DFT results

Crystal & Symmetry & System & measured & Theory & Remark & Result \\
\hline
BiAlTeO6 & P312 & - & - & hybrid DFT (HSE06) & - & heat of formation -1.68 eV atom⁻¹ \\
CuFeO3 & R-3 & (01-12) surface & - & r2SCAN+U & - & surface energy 1.34 J m-2 \\
Ba3Sn2O7 & I4/mmm & - & - & a search for surface states (r2SCAN) & - & surface band gap (semilocal DFT) 2.50 eV \\
Ni3Ti-type HfPt3 & - & (0001) facet, sites: 2 & - & the study of adsorption in the RPA (on RPBE's orbitals and structures) & - & RPA energy of atop CO relative to its most stable non-atop site -0.08 eV \\
CdZn11W12O48 & C2 & - & - & r2SCANh & - & calculated band gap with SOC 4.18 eV; volumetric mass density 7.96 g/cc; energy above the convex hull of competing phases 4 meV atom⁻¹ \\
NaZr2Cl6F2 & Immm & - & - & hybrid DFT (HSE06) & - & calculated minimum direct energy gap 1.65 eV \\
kagome FeSn & P6/mmm & - & - & DFT (r2SCAN) & - & net magnetic moment μ 1.20 μB/atom \\
Y6GaS4 & Cmcm & - & - & DFT (PBEsol) & - & mean atomic volume 22.1 Å3/atom \\
Sc3MgAl & Cmcm & - & - & r2SCAN+rVV10 & - & heat of formation -0.23 eV atom⁻¹ \\
CaCd4S5 & P3m1 & - & - & DFT (r2SCAN) & - & B0 55 GPa \\
CaZnAl3 & I4mm & - & - & DFT (r2SCAN) & - & calculated Eg 0.00 eV \\
SrAg2Sn2 & I4/mmm & - & volume = 25.58 Å³/atom (diffraction) & DFT (r2SCAN) & - & mean atomic volume 25.7 Å3/atom \\
Cd4BeTe5 & I-4 & - & - & vdW-DF3-opt2 & - & mean atomic volume 31.9 Å3/atom \\
SmCrB4 & Pbam & - & - & r2SCAN+rVV10 & 4f moments left out & max. atomic moment 1.75 Bohr magnetons; magnetisation μ0M 0.00 T; spin polarization ratio at the Fermi energy (absolute value) 0.00 %; magnetic energy difference ΔE = E_other − EFM (lowest-energy other order) -241 meV per magnetic atom \\
D03 Mn3Si & - & - & volume = 11.71 Å³/atom (diffraction) & DFT (r2SCAN) & - & mean atomic volume 11.2 Å3/atom \\
TiPt2Cu & I4/mmm & (114) surface & - & DFT (r2SCAN) & - & surface energy 2.24 J m-2 \\
Al6Ge5 & R-3c & - & - & r2SCANh & - & net magnetic moment μ 0.00 μB/atom \\
β1-Mg3In & - & (10-11) facet & - & DFT (r2SCAN) & - & vacuum work function 3.85 eV \\
CoNiSi4 & P4/mmm & - & - & DFT-LDA & - & B0 192 GPa \\
MgGe2B2O8 & P-1 & (100) facet & - & r2SCAN+rVV10 & - & surface energy 0.59 J m-2 \\
Cu2HgSiTe3S & Cm & - & - & hybrid DFT (HSE06) & - & calculated Eg 0.80 eV \\
K2ZnGe2O6 & C2221 & - & - & hybrid DFT (HSE06) & - & calculated Eg 4.81 eV \\
ordered AuGaTe1.5Se0.5 & C2 & (20-1) facet & - & r2SCAN+rVV10 & - & surface energy 0.36 J m-2 \\
ZrCoAs & Pnma & - & - & DFT (r2SCAN) & - & shear modulus 95 GPa; E 239 GPa \\